Within PET-MAD-S 1.6 (machine-learned potential), SnC (Imm2) is found to have a volume of 16.0 Å³ per atom. BaZnAl3 (I4mm) was studied in DFT (LDA), where its volume equals 21.4 Å³ per atom. VMo2N3 (R32) was studied in HSE12, where its volume equals 9.3 Å³ per atom. ScGaN2 (P1) was studied in DFT-PBEsol, where its volume equals 12.8 Å³ per atom. Within r2SCAN+D3(BJ)-ATM, AlNbO4 (F-43m) is found to have a volume of 23.5 Å³ per atom. Within optB88-vdW, LiHg2BSe4 (I-4) is found to have a volume of 23.9 Å³ per atom. Within r2SCAN+D4, ZnIn2Se4 (P-42m) (-2% biaxial strain in the (001) plane) is found to have a volume of 26.5 Å³ per atom. In the lab, unstrained ZnIn2Se4 (I-4) shows a volume of 26.60 Å³/atom (diffraction). Within r2SCAN+rVV10, MgAu2Al (Fm-3m) is found to have a volume of 16.5 Å³ per atom. Pt (R-3m) was studied in PET-OMat-S (machine-learned potential), where its volume equals 15.7 Å³ per atom. In the lab, Pt (Fm-3m) shows a volume of 15.08 Å³/atom (diffraction). Fr4ZnSb2 (R-3m) was studied in B1WC, where its volume equals 52.5 Å³ per atom. Within HSE12, RbNa4CuO2Se (P4/mmm) is found to have a volume of 21.8 Å³ per atom. D1a WNi4 was studied in DFT-HSE06, where its volume equals 11.3 Å³ per atom. Experiment gives it a volume of 11.67 Å³/atom (diffraction).